* Co2ZrO6 (cobalt zirconium oxide) (space group Pbcn): r2SCAN meta-GGA shear modulus 126 GPa, Young's modulus 321 GPa
* calcium silicon nitride (space group Pca21): HSE06 hybrid DFT formation energy -1.3 eV/atom
* LaNb3O9 (lanthanum niobium oxide) (space group P63/m): r2SCAN meta-GGA density 4.12 g/cm³, energy above competing phases 234 meV/atom, cohesive energy 6.66 eV/atom
* LaRu2Si2 (lanthanum ruthenium silicide) (space group I4/mmm): r²SCAN+rVV10 formation energy -0.9 eV/atom
* NaAgAl2O4 (sodium silver aluminum oxide) (space group Pc): r2SCAN meta-GGA volume 13 Å³/atom
* Y-Pd-Cu-Au compound YPd4Cu6Au2 (space group Cm): r2SCAN meta-GGA formation energy -0.3 eV/atom
* PbMg15Te16 (space group P-4m2): r2SCAN meta-GGA volume 35 Å³/atom
* MgBe2S3 (magnesium beryllium sulfide) (space group Cc): r2SCAN meta-GGA density 2.27 g/cm³, energy above competing phases 66 meV/atom, cohesive energy 4.34 eV/atom
* copper(I) orthovanadate (space group R3c): r²SCAN+U formation energy -1.3 eV/atom
* KAgGa2O4 (potassium silver gallium oxide) (space group Pc), (010) slab: r2SCAN meta-GGA ionization energy 4.5 eV
* Al2N4SiZn (230) surface (space group Pc): r2SCAN meta-GGA (remark: may be polar) surface energy 2.2 J/m2
* cubic pyrochlore yttrium digermanate: r2SCAN meta-GGA density 5.93 g/cm³, energy above competing phases -48 meV/atom, cohesive energy 6.12 eV/atom
* NaTl4In5Se10 (space group I4/m): r²SCAN+rVV10 formation energy -0.7 eV/atom
* Hf31RuO64 (hafnium ruthenium oxide) (space group P1): r2SCAN meta-GGA volume 11 Å³/atom
* BaF2SSr (space group P3m1): an estimate of Ce³⁺'s light (r²SCAN+U ΔSCF and a learned potential's force constants, scaled to measurement) estimated energy of Ce³⁺'s 5d-4f emission 3.04 eV
* Sb2TeSe2 (space group Pnma): HSE06 hybrid DFT computed least direct gap 1.10 eV, computed band gap with spin-orbit coupling 0.88 eV
* strontium scandate (space group Cmcm), magnesium-for-scandium substitution (Mg_{Sc}): r²SCAN, against HSE06's band edges defect's deepest level, from the nearer band edge 1.26 eV, defect's acceptor level, above the valence-band top 1.26 eV
* Be4Sb2Te3 (space group I41/amd): r²SCAN+rVV10 net magnetic moment 0.0 μB/atom
* Mg3Zn16AlO(OH)20F19 (space group P1): HSE06 hybrid DFT computed band gap 5.1 eV
* InSb8Si32 (space group R-3m): r2SCAN meta-GGA density 3.29 g/cm³, energy above competing phases 89 meV/atom, cohesive energy 4.12 eV/atom, states at Fermi level 0.15 per eV per atom
* BaIr2Sb2 (space group C2/c): r²SCAN+rVV10 formation energy -0.6 eV/atom
* ordered MgSe0.5S0.5 (space group R-3m): DD-RSH-CAM with spin-orbit coupling computed band gap 3.3 eV
* ScNb3O6 (scandium niobium oxide) (space group P6322): r2SCAN meta-GGA bulk modulus 173 GPa
* BiMgO6Sb (space group P42nm): r²SCAN+rVV10 density 7.01 g/cm³, energy above competing phases 12 meV/atom, cohesive energy 4.40 eV/atom
* Y-Rh compound YRh5 (space group P6/mmm), (11-21) slab: r2SCAN meta-GGA work function 4.5 eV
* AlAsO6Si (space group P42nm): DD-r²SCANH with spin-orbit coupling computed band gap 6.3 eV
* AsCsGe5La12O13Zn6 (space group P2/m): r2SCAN meta-GGA net magnetic moment 0.0 μB/atom
* ReRh (space group Pmma): DFT (PBEsol) mean energy of a set of vacancies 2.91 eV
* Ti9N7 (space group P-1), (21-1) surface: r2SCAN meta-GGA work function 3.0 eV
* Zr2Se3 (zirconium selenide) (space group C2/m): r²SCAN+rVV10 shear modulus 44 GPa, Young's modulus 110 GPa
* AsO5Ta (space group Cmc21): HSE06 hybrid DFT net magnetic moment 0.0 μB/atom
* Fe3Ni18Al2B6 (iron nickel aluminum boride) (space group R-3m): r2SCAN meta-GGA formation energy -0.3 eV/atom